According to DFT (r2SCAN), Sn2AlTaO6 [#148] has a cell volume per atom of 12.0 Å^3/atom.
At the DFT (r2SCAN) level, SrMoF6 [#12] (ε_biax = +0.75% in the (100) plane) (remark: doubtful: it relaxed to a cell whose proportions differ from the given one's by over 8%) shows a cell volume per atom of 14.2 Å^3/atom.
Experimentally, HgO (Imm2) has a volume of 16.13 Å³/atom (diffraction). At the DFT-PBEsol level, HgO [#154] shows a cell volume per atom of 16.5 Å^3/atom.
According to vdW-DF3-opt1, Ti2S2SeTe [#156] has a cell volume per atom of 20.9 Å^3/atom.
At the rSCAN level, Ca2SnSe2S [#44] (ε_biax = +2.25% in the (001) plane) shows a cell volume per atom of 26.6 Å^3/atom.
At the DFT-PBEsol level, TiRhCu [#107] shows a cell volume per atom of 13.5 Å^3/atom.
According to SevenNet-l3i5 (machine-learned potential), VPt4 [#87] has a cell volume per atom of 15.1 Å^3/atom.
At the PET-OMAD-S (machine-learned potential) level, Mo2Si3C5 [R3m] shows a cell volume per atom of 11.2 Å^3/atom.